DFT results

In the lab, Ga0.25Al0.75N (alloy, P63mc) shows a band gap of 5.2 eV (film, doped, 295 K, photoluminescence). We ran GGA-PBEsol on ordered Ga0.25Al0.75N [R-3m] and found that its computed band gap is 3.06 eV.
We ran GGA-PBEsol on ZnHgBeS3 [Imm2] and found that its computed band gap is 1.29 eV.
We ran mBJ on ordered Cd0.5Hg0.25Zn0.25S0.75Se0.25 [Pm] and found that its computed band gap is 1.82 eV.
As measured, Al0.40In0.60N (alloy, P63mc) has an optical gap of 2.3 eV (film, 298 K, apparent gap, high residual carrier concentration, optical transmittance). When In3Al2N5 [I-4m2] is calculated with B3PW91, the computed band gap is 1.88 eV.
We ran GGA-PBEsol on Ag2MgSiTe4 [I-4] and found that its computed band gap is 0.83 eV.
We ran HSE06+D3 on ScLuTe2BrCl [Pmm2] (-3% biaxial strain in the (001) plane) and found that its computed band gap is 1.08 eV.
When AlTaO4 (aluminum tantalate) [I4_1md] is calculated with GW (G0W0@HSE06), the computed band gap is 4.94 eV.
We ran HSE06 hybrid DFT on Cd3PbSe2Te2 [Cm] (on the lattice of PbGe3Se2Te2) and found that its computed band gap is 0.00 eV.
We ran GGA-PBEsol on Ni4Pt [I4/m] (-4.5% uniaxial strain along [110]) and found that its computed band gap is 0.00 eV.
When Li2NaS9 [Imm2] is calculated with MS1, the computed band gap is 0.00 eV.
When Al4AuPt5Ca2 [Cmmm] (+1.5% uniaxial strain along [001]) is calculated with HSE06 hybrid DFT, the computed band gap is 0.00 eV.
We ran r2SCAN-L on Ga4BAs5 [R3m] (-1% uniaxial strain along [11-20]) (remark: doubtful: the gap is so narrow that the bands may be crossed or inverted) and found that its computed band gap is 0.10 eV.